Simulation summary

According to WC, antifluorite Li2Te (+2.25% strain applied along the [001] axis) has a calculated direct band gap of 2.914 eV.

Measurements on unstrained BiFeO3 (rhombohedrally distorted perovskite, R3c) find an ordered moment of 4.11 μB (single crystal, for Fe). At the GGA-PBEsol level, BiFeO3 (R3c, #161) (+1% (0001) biaxial strain) (remark: not the ground state) shows an electronic density of states near the Fermi level (within about 0.2 eV) of 0.615 states/eV per atom, a spin polarization P close to the Fermi level of -61.61 %, a maximum site-projected spin moment of 2.859 μB, a strain energy of 1.621 meV per atom and a mean in-plane stress (negative in compression) of 2.506 GPa.

Measurements on BaSe (Fm-3m) find a volume of 35.94 Å³/atom (diffraction). According to r²SCAN, NaCl-type BaSe has a V/N of 36.7 Å3/atom.

According to WC, Cd6SeTe6Zn (Cm, #8) has a calculated direct band gap of 0.493 eV.

At the TPSS level, CGePbSn (Pmm2, #25) (remark: doubtful: it includes the strain energy of another functional's geometry) shows a formation enthalpy of 0.76 eV per atom.

At the LDA level, β-O7V2Zn2 (C2/m, #12) (-3.6% strain applied along the [100] axis) shows a strain energy of 6.244 meV per atom and a uniaxial stress σ (positive in tension) of -5.092 GPa.

At the GGA-PBEsol level, Ge6O (P-31m, #162) (at 5 gigapascals) shows a calculated electronic band gap of 0.00 eV.

According to GGA-PBE, NbRu4TaTi2 (P4/mmm, #123) (+2.4% biaxial strain in (001), no Poisson relaxation) has an electronic density of states near the Fermi level (within about 0.2 eV) of 0.836 states/eV per atom and a mean in-plane stress (negative in compression) of 10.99 GPa.

According to GGA-PBEsol, N6Ti3V2Zr (Pmm2, #25) has a V/N of 9.5 Å3/atom.

At the SevenNet-l3i5 (machine-learned potential) level, AsGaInSb (P3m1, #156) (+1.6% (10-10) biaxial strain) shows a V/N of 30.7 Å3/atom.

According to r²SCAN, B2MoV (I41md, #109) has a calculated electronic band gap of 0.00 eV.

Experimentally, AsIn (F-43m) has a volume of 27.79 Å³/atom (diffraction). According to PET-OMat-S (machine-learned potential), wurtzite AsIn has a V/N of 29.7 Å3/atom.

At the PW91 level, L12 Ir3Zr (Pm-3m, #221) shows an electronic density of states near the Fermi level (within about 0.2 eV) of 0.709 states/eV per atom and a mean Fermi velocity ⟨v_F⟩ of 5.019 10⁵ m/s.

At the WC level, CoMnNi2 (Pmmm, #47) (-1.2% strain applied along the [100] axis) shows a net magnetization of 0.00 μB/atom.

According to GGA-PBEsol, Al2Ba2HgO6 (R-3m, #166) (keeping the Ba2HgGa2O6 lattice) has an average nearest-neighbor distance ⟨d_NN⟩ of 1.955 angstrom and a ⟨d_NN⟩ (Al site, 3-fold coordination) of 1.711 angstrom.

At the Vashishta (force field) level, beta-cristobalite O2Si (Fd-3m, #227) (+2.4% strain applied along the [111] axis) shows a lowest zone-center optical phonon frequency (negative if imaginary) of -155.6 cm-1.